Calculated properties

ordered PbS0.5Se0.5, sheet by DFT (PBEsol) (remark: doubtful) -> orientationally averaged effective hole mass (harmonic average) 0.157 m_0
tetragonal ordered Ge0.2Si0.8C (space group I-4m2), -1.2% uniaxial strain along [110] by DFT (PBEsol) -> orientationally averaged effective hole mass (harmonic average) 0.463 m_0, ΔE vs. the undeformed cell 1.461 meV atom⁻¹, uniaxial stress (tension positive) -3.634 GPa
monoclinic ZnSiO3 (space group C2/m), -0.75% uniaxial strain along [010] by GLLB-SC (remark: doubtful) -> orientationally averaged effective hole mass (harmonic average) 1.150 m_0
rhombohedral MnS (space group R-3m), +3.6% biaxial strain in the (0001) plane, other dimensions held by DFT (PBEsol) -> orientationally averaged effective hole mass (harmonic average) 0.268 m_0, maximum site-projected spin moment 4.040 Bohr magnetons, direction-averaged in-plane stress σip (positive for tension) 6.347 GPa; vs measured: unstrained MnS (α, Fm-3m): ordered moment = 5 μB (for Mn, low temperature, neutron diffraction)
ScInO3 (space group R3c) by DFT (PBE) -> orientationally averaged effective hole mass (harmonic average) 1.798 m_0
monoclinic BaSrTi2O6 (space group Pm), +3% uniaxial strain along [100], other dimensions held by LDA+U (remark: doubtful) -> orientationally averaged effective hole mass (harmonic average) 1.259 m_0
tetragonal BaSrHfTiO6 (space group P4/mmm) by optB88-vdW (remark: doubtful) -> orientationally averaged effective hole mass (harmonic average) 1.231 m_0
orthorhombic Pb3ZrTi2O9 (space group Pmm2), -0.5% biaxial strain in the (001) plane by DFT (PBEsol) (remark: doubtful) -> orientationally averaged effective hole mass (harmonic average) 0.505 m_0
tetragonal InYAl2N4 (space group P-42m) by DFT (PBE) -> orientationally averaged effective hole mass (harmonic average) 1.391 m_0, GH 56.65 GPa, Hill-averaged Young's modulus 150.5 GPa, C11 190.2 GPa, C12 120.4 GPa
rhombohedral Ba2OS (space group R-3m) by DFT (PBEsol) -> orientationally averaged effective hole mass (harmonic average) 0.674 m_0
rhombohedral NaPSeTe (space group R3m) by DFT (PBE) (remark: doubtful) -> orientationally averaged effective hole mass (harmonic average) 0.730 m_0
orthorhombic Li3PO4 (space group Pmn21), on the lattice of Li3VO4 by DFT (PBE) -> orientationally averaged effective hole mass (harmonic average) 3.515 m_0
MgCr2O4 (space group I41/amd), +2% biaxial strain in the (001) plane by DFT (PBEsol) -> orientationally averaged effective hole mass (harmonic average) 2.124 m_0, maximum site-projected spin moment 2.695 Bohr magnetons, ΔE vs. the undeformed cell 4.453 meV atom⁻¹, direction-averaged in-plane stress σip (positive for tension) 3.505 GPa; vs measured: unstrained MgCr2O4 (I41/amd): ordered moment = 2.08 μB (for Cr, neutron diffraction)
orthorhombic CuSn3O4 (space group Fmm2) by rev-vdW-DF2 (remark: doubtful) -> orientationally averaged effective hole mass (harmonic average) 1.359 m_0
Cd2LaSbO6 (space group R-3) by DFT (PBE) -> orientationally averaged effective hole mass (harmonic average) 1.991 m_0
rock-salt BaS (space group Fm-3m) by r2SCAN meta-GGA -> orientationally averaged effective hole mass (harmonic average) 0.600 m_0